[r2SCAN meta-GGA] Na2AgAuTe2 (P-6m2, no. 187): formation energy from the elements = -0.62 eV atom⁻¹
[r2SCAN meta-GGA] Ta (Im-3m), (001) surface, 8.2 Å film: electron work function = 3.76 eV; vs measured: work function 4.15 eV (single crystal, (001) face)
[r2SCAN meta-GGA] FeCo5Al6 (Cmmm), neutral Fe-on-Al antisite (next to 6 Co and 2 Fe), 36-atom cell: electronic density of states near the Fermi level (within about 0.4 eV) = 0.324 states/eV per atom, spin polarization around the Fermi energy = 9.57 %, net spin magnetic moment per cell = 4.945 Bohr magnetons, highest spin moment of any atom = 3.063 Bohr magnetons
[HSE06 hybrid DFT] Mg14CrGa (P-6m2, no. 187), H(i)^{0}, 32-atom simulation cell, with respect to the elemental phases (remark: doubtful: it includes the strain energy of another functional's geometry): E_f = 0.21 eV
[HSE06 hybrid DFT] CsNaPb2Br6 (R3, no. 146): calculated widest DOS gap near the Fermi level EF = 3.267 eV, calculated HOMO-LUMO gap = 3.267 eV
[r2SCAN meta-GGA] Hg3Zn2Se5 (Cm), Cd substituting for Hg (site 2 of 3), 1 in 9: lattice parameter a = 13.99 Å, lattice parameter b = 4.198 Å, length of lattice vector c = 10.34 Å, mean dopant-site bond length (CN = 4) = 2.645 Å, ΔV_atom/V_atom = -0.141 %
[DFT (PBEsol)] PrAgSb2 (P4/nmm, no. 129), (100) facet, 4.3 Å slab: electron work function = 4.12 eV
[PET-MAD-S 1.6 (machine-learned potential)] Ti4Nb4Zn (I4/mmm, no. 139): formation energy from the elements = -0.05 eV atom⁻¹
[r2SCAN+SOC] MgTi2Pd9 (P4/mmm, no. 123), Pd(Mg)^{0}, 48-atom host supercell: electronic density of states near the Fermi level (within about 0.4 eV) = 0.611 states/eV per atom
[r2SCAN meta-GGA] Pd7Ni (Fm-3m, no. 225), V(Pd)^{0} (next to 12 Pd), supercell of 32 atoms, under nickel-rich conditions: E_f = 1.25 eV
[r2SCAN meta-GGA] ordered Cu2Te0.5Se2.5 (Pmmn, no. 59), Sb(Se) (next to 4 Cu), 1/20 substitution: lattice parameter a = 7.677 Å, lattice parameter b = 8.335 Å, length of lattice vector c = 6.614 Å, mean dopant-site bond length (CN = 4) = 2.567 Å, ΔV_atom/V_atom = 0.937 %
[r2SCAN meta-GGA] HfPd3Te7Se (P3m1, no. 156), P(Te) (site 2 of 7), 1/21 substitution (remark: doubtful: it includes the strain energy of another functional's geometry): energy of substitution = 0.78 eV
[HSE06 hybrid DFT] Hf6CN5 (P2/m, no. 10), V(N)^{0} (site 1 of 3), 24-atom simulation cell, with respect to the elemental phases (remark: doubtful: it includes the strain energy of another functional's geometry): E_f = 3.42 eV
[DFT (PBEsol)] NbPtGe (Pnma): K0 = 216 GPa
[r2SCAN meta-GGA] Zn7Se5Te2 (R3m, no. 160), Se(i)^{0}, 42-atom host supercell: max. displacement of host atoms = 1.720 Å
[MVS] K2ZrTaO6 (Fm-3m, no. 225): electronic density of states near the Fermi level (within about 0.4 eV) = 0.472 states/eV per atom
[DFT (PBEsol)] La3AlO (Cmcm, no. 63), Zr(La) (15-fold site), 1/18 substitution: energy of substitution = 0.29 eV
[HSE06 hybrid DFT] Ba3AuAg3, thin (100)-oriented layer, thickness ≈ 11 Å, indices referred to the ordered cell, Cd substituted for the outermost Ag: calculated band gap Eg = 0.00 eV
[DFT (PBEsol)] YSc6InN8 (C2/m, no. 12), In(Sc)^{0} (site 1 of 3), 32-atom host supercell: calculated widest DOS gap near the Fermi level EF = 0.730 eV, calculated HOMO-LUMO gap = 0.730 eV
[r2SCAN meta-GGA] HfNb2N3 (P-6m2, no. 187): electronic density of states near the Fermi level (within about 0.4 eV) = 0.278 states/eV per atom
[DFT (PBEsol)] Rb2ZrBr6, thin (111)-oriented layer, thickness ≈ 12 Å, indices referred to the ordered cell, Tl substituted for the outermost Rb: ionization energy = 6.79 eV
[r2SCAN meta-GGA] CaBi2O6 (P42/mnm), Mo substituting for Bi, 1 in 8: calculated widest DOS gap near the Fermi level EF = 0.246 eV, calculated HOMO-LUMO gap = 0.000 eV
[r2SCAN meta-GGA] lanthanum indate (P21/m, no. 11), (010) facet, 4.1 Å slab: EA = 2.42 eV
[r2SCAN meta-GGA] L12 FePd3 (Pm-3m, no. 221), (311) facet, 3.5 Å slab: mean NN distance = 2.509 Å, slab thickness between the outermost nuclei = 2.431 Å, shortest interatomic distance d_min = 2.453 Å
[HSE06 hybrid DFT] Sr6Sb3O2, thin (101)-oriented layer, thickness ≈ 15 Å, indices referred to the ordered cell, S substituted for the outermost O: calculated band gap Eg = 0.00 eV
[DFT (PBEsol)] TiNb2Si6 (C222, no. 21): electronic density of states near the Fermi level (within about 0.4 eV) = 0.293 states/eV per atom
[HISS] Mo5Ag (P2/m, no. 10): calculated band gap Eg = 0.00 eV
[DFT (PBEsol)] In2AlGaS4 (C2, no. 5): average distance between Al and its 4 nearest neighbours = 2.277 Å
[r2SCAN+rVV10] ZrSHCl (R3m, no. 160), V(S)^{0}, 28-atom simulation cell, with respect to the elemental phases (remark: doubtful: it includes the strain energy of another functional's geometry): E_f = 3.61 eV
[HSE06 hybrid DFT] HgP2 (Pna21, no. 33), (100) facet, 19.6 Å slab: calculated band gap Eg = 1.88 eV
[OFR2] Mg3Y4Sn (R-3m, no. 166), Pb(Mg) (next to 3 Mg, 3 Sn and 8 Y), 1/12 substitution: electronic density of states near the Fermi level (within about 0.4 eV) = 0.738 states/eV per atom
[DFT (PBEsol)] Rb4GeO4 (P-1, no. 2): volume per atom = 20.9 Å^3/atom; vs measured: Rb4GeO4 (P21/c): volume 20.65 Å³/atom (diffraction)